Cr3AlB4 (Pmmm): theory against experiment

Volume. Calculations give 8.73 Å³/atom with r²SCAN, 8.72 Å³/atom with GGA-PBE, 8.722 Å³/atom with PET-OMat-S (machine-learned potential), 8.273 Å³/atom with LDA, 8.512 Å³/atom with GGA-PBEsol and 8.733 Å³/atom with SevenNet-l3i5 (machine-learned potential). Experiment gives 8.83 Å³/atom (diffraction).